Simulation summary

PBE+D3(BJ) run on Mo4SSe5Te2 (P3m1), biaxially strained by -0.8% in the (0001) plane finished: conduction-band effective mass = 0.58 m_e
r2SCAN run on B1 SrS, uniaxial strain ε = +1% along [001] (remark: doubtful) finished: conduction-band effective mass = 0.42 m_e
r2SCAN run on Al2PAs (R3m) finished: conduction-band effective mass = 0.33 m_e
PBE run on WCrO6 (P21) (remark: doubtful) finished: conduction-band effective mass = 1.14 m_e
PBEsol run on zinc-blende CdSe (F-43m), (001)-plane biaxial strain: +2%, cell clamped out of plane finished: conduction-band effective mass = 0.04 m_e; vs measured: CdSe (F-43m): electron mass 0.119 m_e (film, doped, 10.5 nm, 4.2 K, cyclotron resonance)
PBE run on Al3InN4 (Pm-3m), under 3 GPa pressure finished: conduction-band effective mass = 0.36 m_e
PBEsol run on Na2TaNbO6 (Pmm2), at 9 GPa (remark: doubtful) finished: conduction-band effective mass = 0.39 m_e
PBEsol run on K4AgAuP2 (Cm) finished: conduction-band effective mass = 0.29 m_e
PBE run on Cd6SeSTe4 (C222) finished: conduction-band effective mass = 0.05 m_e
TPSS run on ScIn2GaO6 (R3) finished: conduction-band effective mass = 0.27 m_e
PBEsol run on Al2AsSb (P3m1) (remark: doubtful: the gap is so narrow that the bands may be inverted) finished: conduction-band effective mass = 0.10 m_e
PBEsol run on InAlO3 (R3m), at the lattice parameters of GaAlO3 finished: conduction-band effective mass = 0.36 m_e
PBEsol run on Sr2HfTiO6 (Amm2), uniaxial strain ε = -3% along [010] finished: conduction-band effective mass = 2.07 m_e
PBEsol run on AlB2N2P (Cm) finished: conduction-band effective mass = 0.64 m_e
PBEsol run on Zn2Sn3O8 (P63mc), biaxially strained by -1% in the (0001) plane finished: conduction-band effective mass = 0.22 m_e
LDA run on Pb2SSe (P-3m1) finished: conduction-band effective mass = 0.23 m_e